At the r2SCAN level, Na2CdPbO4 (sodium cadmium lead oxide) (#10) shows a calculated widest gap near the Fermi level of 1.032 eV and a calculated gap between filled and empty levels of 1.032 eV.

At the PBEsol level, the neutral Cd vacancy (V_{Cd}) in CdPbAs2 (cadmium lead arsenide) (#122) (32-atom cell, from the pure elements) shows a formation energy of 1.82 eV.

According to PBEsol, the neutral Cu vacancy (V_{Cu}) in HfAuCu4 intermetallic (#216) (24-atom cell) has a density of states within about 0.4 eV of the Fermi level of 0.419 states/eV per atom.

According to PBEsol, HfNb2IrO8 (hafnium niobium iridium oxide) (#65) has a lowest optical phonon at the zone centre (negative if imaginary) of 87.84 cm⁻¹.

At the r2SCAN level, the (010) face of PtAu5 intermetallic (#65) (17.9 Å film) shows a mean distance to the nearest neighbour of 2.842 Å, a distance between the film's outermost nuclei of 15.96 Å and a shortest distance between two atoms of 2.824 Å.

According to PBEsol, YbIn intermetallic (#221) has a volume of 25.9 Å³ per atom. In the lab, it shows a volume of 27.60 Å³/atom (diffraction).

At the r2SCAN level, ZrTi2VN4 (zirconium titanium vanadium nitride) (#22) shows a lattice constant a of 6.119 Å, a lattice constant b of 6.158 Å and a lattice constant c of 8.645 Å.

According to SCAN+rVV10, TiSbSe (Immm) has a density of states within about 0.4 eV of the Fermi level of 0.308 states/eV per atom.

At the PBEsol level, the (010) face of CoCu7 intermetallic (#11) (3.7 Å film) shows a net magnetic moment of 0.20 μB per atom.

At the r2SCAN level, the (110) face of Rh5Pd intermetallic (#123) (3.8 Å film) shows a surface energy of 2.48 J/m².

According to HSE06, Ti2N2S (#36) has a volume of 18.0 Å³ per atom.

At the PBEsol level, substitutional Sr on the K site (Sr_{K}) (site 1 of 2) in K2ScTlCl6 (potassium scandium thallium chloride) (#146) (1 in 8) shows a net spin moment of the cell of 1 μB and a largest spin moment on one atom of 0.187 μB.

According to r2SCAN, CsRbPdSe2 (cesium rubidium palladium selenide) (#44) has a lattice constant a of 3.836 Å, a lattice constant b of 7.809 Å, a lattice constant c of 10.45 Å, a density of 5.123 g/cm³, a mean distance to the nearest neighbour of 2.937 Å and a shortest distance between two atoms of 2.511 Å.

According to LDA, a neutral Ni vacancy (site 3 of 3) in CoNi3Cu2Al6 (Amm2) (24-atom cell) has a density of states within about 0.4 eV of the Fermi level of 0.408 states/eV per atom.

According to LDA+SOC, the (110) face of RuFeIr4 intermetallic (#47) (4.4 Å film) has a density of states within about 0.2 eV of the Fermi level of 1.421 states/eV per atom, a largest spin moment on one atom of 2.414 μB and a largest orbital moment on one atom, in size of 0.099 μB.

According to PBEsol, B substituting for Cu (site 1 of 2) in Cu3Nb2O8 (P-1) (1 in 6) (remark: not the ground state) has a substitution energy of -3.60 eV.

According to MACE-MPA-0 (machine-learned potential), Pd substituting for Ag in BaAgIn6 (P4/mmm) (1 in 4) has a substitution energy of -1.09 eV.

According to AM05, LaRuSn3 (I4mm) has a density of states within about 0.4 eV of the Fermi level of 0.453 states/eV per atom.

According to optB86b-vdW, the (100) face of RuRh2Pt intermetallic (#139) (3.8 Å film) has a calculated band gap of 0.00 eV.

At the r2SCAN level, the (010) face of Cu2SnTe3 (copper tin telluride) (#44) (12.9 Å film) shows a density of states within about 0.2 eV of the Fermi level of 0.063 states/eV per atom.

According to LDA, the neutral P vacancy (V_{P}) (site 1 of 4) in Ga6AlN3P4 (#160) (42-atom cell, from the pure elements) (remark: doubtful: it includes the strain energy of another functional's geometry) has a formation energy of 2.38 eV.

At the AM05 level, the (101) face of PtAu4 intermetallic (#87) (10.3 Å film) shows a density of states within about 0.2 eV of the Fermi level of 0.329 states/eV per atom.

According to r2SCAN+rVV10, Ag3InAl2Se6 (silver indium aluminum selenide) (#82) (remark: doubtful: it includes the strain energy of another functional's geometry) has a formation energy of -0.64 eV per atom.

According to HSE06, the (001) face of FeCoNi3 intermetallic (#63) (5.2 Å film) has a calculated band gap of 0.00 eV.

According to HSE06, ScZr2Al3 intermetallic (#74) has a density of states within about 0.4 eV of the Fermi level of 0.566 states/eV per atom.

According to r2SCAN+rVV10, the (101) face of Ti2Fe intermetallic (#139) (8.4 Å film) has a surface energy of 2.78 J/m².

According to HSE12s, the (010) face of In2Al2AsSb3 (#1) (4.4 Å film) (remark: doubtful: it includes the strain energy of another functional's geometry) has a surface energy of 0.44 J/m².

According to PBEsol, a film with its surfaces parallel to the (010) planes of FeCoSi (iron cobalt silicide) (about 7 Å thick, with Hf for the outermost Co) has a work function of 3.47 eV.

According to PBEsol, As substituting for Ge (5-fold site) in ZrNi2Ge3 (I4/mmm) (1 in 12) has a substitution energy of -0.33 eV.

At the r2SCAN level, the neutral Sn vacancy (V_{Sn}) (4-fold site) in Au2Sn3 intermetallic (#194) (40-atom cell) shows a mean outward shift of the defect site's first shell of neighbours of 0.056 Å and a largest shift of a host atom of 0.219 Å.

At the r2SCAN level, substitutional Pb on the Sn site (Pb_{Sn}) in MgAg2SnSe4 (magnesium silver tin selenide) (#82) (1 in 4) shows a lattice constant a of 6.116 Å, a lattice constant c of 11.81 Å, a mean distance from the doped site to its 4 nearest neighbours of 2.667 Å and a change in volume per atom of 0.717 %.

According to PBEsol+D3(BJ), the (100) surface of SrTe3 (P-421m) (3.9 Å film) has an ionization potential of 4.53 eV.